First-principles data

* Ag₅NiSn₂ (Pm), +2.4% (100) biaxial strain: PBEsol mean atomic volume 17.5 Å³ per atom
* Sr₂ZnMoO₆ (Fm3̄m): PET-MAD-S 1.6 (machine-learned potential) mean atomic volume 12.5 Å³ per atom [lab value: Sr2ZnMoO6 (I4/m): volume 12.46 Å³/atom (diffraction)]
* NaC (I41/acd), +2.25% biaxial strain in the (001) plane: PET-OMAD-S (machine-learned potential) mean atomic volume 18.2 Å³ per atom [lab value: unstrained NaC (I41/acd): volume 18.29 Å³/atom (diffraction)]
* gray antimony (Sb): PBE mean atomic volume 31.8 Å³ per atom [lab value: volume 29.96 Å³/atom (4 K, diffraction)]
* AlB₇N₈ (Cm), under 4 GPa: PBE+D3(BJ) mean atomic volume 8.4 Å³ per atom
* cubic SrHfO₃, under 12 GPa: PBE mean atomic volume 13.4 Å³ per atom
* BiAlO₃ (Imma): MACE-MPA-0 (machine-learned potential) mean atomic volume 11.2 Å³ per atom
* wurtzite GaN (P63mc), -1% biaxial strain in the (0001) plane: Stillinger-Weber (force field) mean atomic volume 11.3 Å³ per atom [lab value: unstrained GaN (P63mc): volume 11.52 Å³/atom (diffraction)]
* Pd2SnGe (Pmn21), -2% uniaxial strain along [100]: rVV10 mean atomic volume 18.8 Å³ per atom
* NaLaRu₂O₆ (Fm3̄m): PBE mean atomic volume 12.1 Å³ per atom
* Ge2ZrSnO6 (P4/mmm): LDA mean atomic volume 13.0 Å³ per atom
* FeNi₂ (Cmcm): PBEsol mean atomic volume 10.6 Å³ per atom